Calculated properties

compound; symmetry; system; measured; theory; remark; result
LaBi2O4Cl; #123; at the lattice parameters of YBi2O4Cl; -; MACE-MPA-0 (machine-learned potential); -; "elastic stiffness c44 9.02 GPa; VRH Poisson's ratio 0.371; longitudinal sound velocity v_l (polycrystalline) 3.924 km s⁻¹; S-wave velocity of the polycrystalline material 1.775 km s⁻¹; Θ_D (elastic) 230.1 K"
SrCaS2; P4/mmm; -; -; PET-OMat-S (machine-learned potential); -; "elastic stiffness c44 29.07 GPa; VRH Poisson's ratio 0.216; longitudinal sound velocity v_l (polycrystalline) 5.596 km s⁻¹; S-wave velocity of the polycrystalline material 3.368 km s⁻¹; Θ_D (elastic) 375.7 K"
GaAlNP; #156; -; -; DFT-r2SCAN; doubtful; "elastic stiffness c44 57.05 GPa; VRH Poisson's ratio 0.333; calculated Vickers hardness (empirical relation) 6.766 GPa; longitudinal sound velocity v_l (polycrystalline) 6.821 km s⁻¹; S-wave velocity of the polycrystalline material 3.413 km s⁻¹; Θ_D (elastic) 459.2 K"
In3P2As; I-4m2; -; -; PET-OMAD-S (machine-learned potential); -; "elastic stiffness c44 39.21 GPa; VRH Poisson's ratio 0.295; calculated Vickers hardness (empirical relation) 4.397 GPa; longitudinal sound velocity v_l (polycrystalline) 4.451 km s⁻¹; S-wave velocity of the polycrystalline material 2.399 km s⁻¹; Θ_D (elastic) 268.0 K"
Ba2ZrSnO6; #123; -; -; MACE-MPA-0+D3(BJ) (machine-learned potential); -; "elastic stiffness c44 80.01 GPa; VRH Poisson's ratio 0.251; longitudinal sound velocity v_l (polycrystalline) 6.303 km s⁻¹; S-wave velocity of the polycrystalline material 3.636 km s⁻¹; Θ_D (elastic) 489.9 K"
face-centered cubic elemental silver; -; -; C44 = 46.1 GPa, Poisson's ratio = 0.37 (fcc, annealed), longitudinal speed of sound = 3704 m/s (293 K), transverse speed of sound = 1690 m/s (fcc), Debye temperature = 225 K (compiled low-temperature limit); DFT-PBE; -; "elastic stiffness c44 41.44 GPa; VRH Poisson's ratio 0.363; longitudinal sound velocity v_l (polycrystalline) 3.562 km s⁻¹; S-wave velocity of the polycrystalline material 1.652 km s⁻¹; Θ_D (elastic) 212.1 K"
Ga3PAs2; #119; -; -; SevenNet-l3i5 (machine-learned potential); -; "elastic stiffness c44 42.47 GPa; VRH Poisson's ratio 0.281; calculated Vickers hardness (empirical relation) 5.071 GPa; longitudinal sound velocity v_l (polycrystalline) 4.810 km s⁻¹; S-wave velocity of the polycrystalline material 2.654 km s⁻¹; Θ_D (elastic) 311.3 K"
InGaS2; #160; -; -; SevenNet-l3i5+D3(BJ) (machine-learned potential); -; "elastic stiffness c44 3.24 GPa; VRH Poisson's ratio 0.349"
WCr3Al2C2; #156; -; -; PET-OMat-S (machine-learned potential); -; "elastic stiffness c44 110.6 GPa; VRH Poisson's ratio 0.241; longitudinal sound velocity v_l (polycrystalline) 6.633 km s⁻¹; S-wave velocity of the polycrystalline material 3.875 km s⁻¹; Θ_D (elastic) 562.0 K"
Sr2MnCoO6; #123; -; -; PET-OMat-S (machine-learned potential); -; elastic stiffness c44 87.41 GPa
Ca4BiSbO; #107; -; -; MACE-MPA-0 (machine-learned potential); -; elastic stiffness c44 29.28 GPa
Hf6TaC4N3; R3m; -; -; PET-OMat-S (machine-learned potential); -; "elastic stiffness c44 179.6 GPa; VRH Poisson's ratio 0.232; longitudinal sound velocity v_l (polycrystalline) 5.942 km s⁻¹; S-wave velocity of the polycrystalline material 3.511 km s⁻¹; Θ_D (elastic) 505.5 K"
SnSi3; R3m; on the lattice of GeSi3; -; GFN1-xTB (tight binding); -; elastic stiffness c44 6.02 GPa
NbC (niobium(IV) carbide); #187; -; -; MACE-MPA-0 (machine-learned potential); -; elastic stiffness c44 48.59 GPa
Al4PAs3; #160; -; -; PET-OMAD-S (machine-learned potential); -; "elastic stiffness c44 32.86 GPa; VRH Poisson's ratio 0.276; calculated Vickers hardness (empirical relation) 5.647 GPa; longitudinal sound velocity v_l (polycrystalline) 5.968 km s⁻¹; S-wave velocity of the polycrystalline material 3.320 km s⁻¹; Θ_D (elastic) 391.4 K"
MnCu3; #123; -; -; PET-OMat-S (machine-learned potential); not the ground state; "elastic stiffness c44 82.93 GPa; VRH Poisson's ratio 0.334; longitudinal sound velocity v_l (polycrystalline) 4.538 km s⁻¹; S-wave velocity of the polycrystalline material 2.267 km s⁻¹; Θ_D (elastic) 327.6 K"